DFT results

Compound  Space group  System  Theory  Remark  Result  experiment
monoclinic Ba2BiTaO6  -  P substitutional on O (4-fold site), 1/18 substitution  HSE06  -  calculated widest gap in the density of states around EF 2.102 eV; calculated HOMO-LUMO energy gap ΔEHL 1.340 eV; M_tot per cell 1 Bohr magnetons; highest spin moment of any atom 0.561 Bohr magnetons  Ba2BiTaO6 (R-3): band gap = 3.2 eV (film, 40 nm, optical absorption)
Ba2BiI  R-3m  Ca substitutional on Ba, 1/14 substitution  r2SCAN  -  calculated widest gap in the density of states around EF 1.235 eV; calculated HOMO-LUMO energy gap ΔEHL 1.235 eV  -
In3PAs2  Pm  Fe substitutional on In (site 3 of 6), with 8.33% iron  r²SCAN0  -  calculated widest gap in the density of states around EF 1.522 eV; calculated HOMO-LUMO energy gap ΔEHL 1.522 eV; M_tot per cell 5 Bohr magnetons; highest spin moment of any atom 3.951 Bohr magnetons  undoped In3PAs2 (alloy, F-43m): band gap = 0.7 eV (0 K, transmission edge and photoluminescence)
MgZn4S3Te2  Cm  neutral vacancy on the Te sublattice (next to 1 Mg and 3 Zn), cell size N_atoms = 30  HSE06  -  calculated widest gap in the density of states around EF 1.581 eV; calculated HOMO-LUMO energy gap ΔEHL 1.581 eV  -
HgZn5S4Se2  P3m1  -  HSE06  -  calculated widest gap in the density of states around EF 1.813 eV; calculated HOMO-LUMO energy gap ΔEHL 1.813 eV  -
SrLaAuSTe2  Cmcm  -  HSE06  -  calculated widest gap in the density of states around EF 1.446 eV; calculated HOMO-LUMO energy gap ΔEHL 1.446 eV  -
Ba3Zr2PbO9  P-3m1  Bi substitutional on Zr, 1/6 substitution  r²SCAN+rVV10  -  calculated widest gap in the density of states around EF 1.605 eV; calculated HOMO-LUMO energy gap ΔEHL 0.000 eV  -
Cs2AgTlF6  Fm-3m  Ga substitutional on Tl, 1/4 substitution  HSE06  doubtful  calculated widest gap in the density of states around EF 2.306 eV  -